Calculated properties

| Compound | Symmetry | Case | Theory | Remark | Result | experiment |
|---|---|---|---|---|---|---|
| Mn2FeCo | P4/mmm | +2% uniaxial strain along [001], other dimensions held | MACE-MPA-0 (machine-learned potential) | - | energy relative to the unstrained cell 3.099 meV/atom; uniaxial stress, positive in tension 4.127 GPa | - |
| NiAs2O6 | P-31m | - | AM05 | - | largest spin moment on one atom 1.606 μB | ordered moment = 2.11 μB (for Ni, neutron powder diffraction) |
| MgLaLuO4 | I4mm | - | DFT-PBEsol | - | volume 12 Å³ per atom | - |
| Al2InGaO6 | P-3m1 | - | MACE-MPA-0 (machine-learned potential) | - | lowest optical phonon at the zone centre (negative if imaginary) 93.75 cm⁻¹ | - |
| MgZnHf2O6 | R3 | - | MACE-MPA-0+D3(BJ) (machine-learned potential) | - | lowest optical phonon at the zone centre (negative if imaginary) 114.8 cm⁻¹ | - |
| ordered Mg0.5Zn0.5O | P-6m2 | -0.5% (10-10) biaxial strain | PET-OMAD-S (machine-learned potential) | - | volume 11 Å³ per atom | - |
| calcium-ferrite-type CaCo2O4 | - | under uniaxial strain of +0.5% in the [100] direction | hybrid DFT (HSE06) | - | calculated band gap 3.5 eV | - |
| ordered AlP0.6Sb0.4 | R3m | - | DFT-PBE | - | mean electron mass 0.36 electron masses | - |
| ordered Sn0.5Ge0.5SSe | Pm | under uniaxial strain of +1.6% in the [001] direction | B3LYP | - | calculated smallest direct gap 1.518 eV | - |
| alpha-CsCl | Pm-3m | +1.5% biaxial strain in the (001) plane, other dimensions held | DFT-PBE | - | energy relative to the unstrained cell 1.870 meV/atom; mean in-plane stress, positive in tension 0.530 GPa | - |
| ordered Cd0.5Zn0.5Te | I-42d | - | BLYP | doubtful: it includes the strain energy of another functional's geometry | energy relative to the P3m1 structure -21.91 meV/atom | - |
| hexagonal diamond tin | - | - | DFT-PBEsol | - | bulk modulus 42 GPa | Sn (β, I41/amd): bulk modulus = 58.2 GPa (293 K) |